crystal  space group  case  experiment  theory  remark  result
Mn2B(010) surface  No. 70  3.5 Å slab  -  r2SCAN+rVV10  -  E_vac − EF 3.81 eV
Sr3SSe2  No. 71  neutral Se vacancy (V_Se), 30-atom supercell, referenced to the pure elements  -  DFT (r2SCAN)  -  formation energy E_f 5.16 eV
Hf2PtSe4Te2  No. 8  free-standing 2D crystal, 2-layer slab  -  PET-MAD-S 1.6+D3(BJ) (machine-learned potential)  -  cleaving energy 0.40 J m⁻²
TiNbCoSi2  No. 12  -  -  DFT-PBEsol  -  enthalpy of formation -0.82 eV per atom
MnFe(11-20) surface  No. 187  8.5 Å slab  -  MEAM (force field)  -  surface energy 1.93 J m⁻²
HfZrSeTe3  No. 8  free-standing 2D crystal, 1 monolayer  -  SCAN+rVV10  -  E_vac − EF 4.88 eV
Y3Cu4Zn2(110) surface  No. 12  7.8 Å slab  -  DFT-PBEsol  -  E_vac − EF 3.59 eV
CoPtNi2  No. 119  -  -  HISS  -  net spin moment 1.08 Bohr magnetons per atom
Pt6Cu5Al(010) surface  No. 65  5.9 Å slab  -  MACE-MPA-0 (machine-learned potential)  -  surface energy 1.64 J m⁻²
Rb4Au2SbBi  No. 38  substitutional Cd impurity at the Au site (Cd_Au), 1/8 substitution  -  DFT-PBEsol  -  theoretical largest energy gap near the Fermi level 0.763 eV; theoretical energy gap between occupied and unoccupied states 0.000 eV
BaZn5  No. 63  substitutional Cd impurity at the Zn site (Cd_Zn) (site 2 of 3), 1/20 substitution  -  r2SCAN+D4  -  substitutional energy 0.26 eV
Pt8Sb  No. 139  -  -  DFT-PBEsol  -  incompressibility 256 GPa
Ni3PtAg2Cu2Al8  Fmm2  -  -  DFT-PBEsol  -  volume per atom 13.7 A^3/atom
Ti2TaMo6  No. 12  neutral Ti vacancy (V_Ti), 27-atom supercell, referenced to the pure elements  -  SG4  doubtful: it includes the strain energy of another functional's geometry  formation energy E_f 3.49 eV
HfPd2Si2(100) surface  No. 139  7.8 Å slab  -  WC  doubtful: it includes the strain energy of another functional's geometry  surface energy 1.97 J m⁻²
Mg2CdHgTe4  No. 156  -  -  DFT-PBEsol  -  lowest zone-centre optic mode frequency (negative when imaginary) 20.89 cm⁻¹
SrMgAu5(100) surface  No. 119  3.6 Å slab  -  hybrid DFT (HSE06)  -  theoretical band gap 0.00 eV
GeS2  No. 43  -  a = 11.66, b = 22.34, c = 6.86 Å (diffraction, on the paper's own axes)  DFT (r2SCAN)  -  b lattice parameter 22.71 Å
Ba3Sr2Pt  Immm  -  -  DFT-PBEsol  -  theoretical band gap 0.00 eV
rhombohedral Sb2Te3  -  substitutional Nb impurity at the Sb site (Nb_Sb), 1/14 substitution  undoped Sb2Te3 (layered quintuple-layer structure, R-3m): band gap 0.2 eV (scanning tunneling spectroscopy)  hybrid DFT (HSE06)  doubtful  theoretical largest energy gap near the Fermi level 0.428 eV; theoretical energy gap between occupied and unoccupied states 0.428 eV
Cd4SnGeO8  No. 216  neutral Sn vacancy (V_Sn), 56 atoms per supercell  -  DFT-PBEsol  -  theoretical energy gap between occupied and unoccupied states 0.000 eV
Hf4Pt2NiPdGe4  Cm  -  -  hybrid DFT (HSE06)  -  volume per atom 18.3 A^3/atom
AgCu3  P4/mmm  Zn substituting for Ag, 25% Zn  -  r2SCAN+SOC  -  electronic density of states near the Fermi level (within about 0.4 eV) 0.281 states/eV per atom
hexagonal GdPdAl(10-10) surface  -  6.2 Å slab  -  DFT-PBEsol  -  theoretical band gap 0.00 eV
Ti3Sb(111) surface  No. 221  7.1 Å slab  -  DFT (r2SCAN)  -  mean distance to the closest neighbouring atom 2.842 Å; separation of the film's two opposite outermost atomic planes 5.217 Å; shortest interatomic distance 2.819 Å
Y2PdCuAl4(010) surface  No. 38  10.6 Å slab  -  optPBE-vdW  -  electronic density of states near the Fermi level (within about 0.2 eV) 0.521 states/eV per atom
Sr2IrAuC  No. 123  -  -  OFR2  -  electronic density of states near the Fermi level (within about 0.4 eV) 0.352 states/eV per atom
Ba3Pd2Ag7  R-3m  -  -  DFT (r2SCAN)  -  a-axis lattice constant 5.808 Å; length of lattice vector c 28.73 Å; density 8.189 g/cm3; mean distance to the closest neighbouring atom 2.964 Å; shortest interatomic distance 2.796 Å
Ca2LaAlN  P2/m  Zn substituting for Al, 1 in 6  -  PET-OMat-S (machine-learned potential)  -  substitutional energy 0.17 eV
Ru2CuCo2  No. 8  -  -  PBEsol+DMFT  -  largest long-lived d-shell local moment in the paramagnetic state 0.651 Bohr magnetons; highest instantaneous on-site magnetic moment of the d electrons 1.602 Bohr magnetons; quasiparticle mass enhancement factor m*/mb 1.663
Au4CuGa  Cmmm  (100) surface, 8.3 Å film  -  AM05  -  theoretical band gap 0.00 eV
LiCO2  No. 14  neutral O vacancy (V_O) (site 1 of 2), 32-atom supercell, referenced to the pure elements  -  DFT-PBEsol  -  formation energy E_f 5.40 eV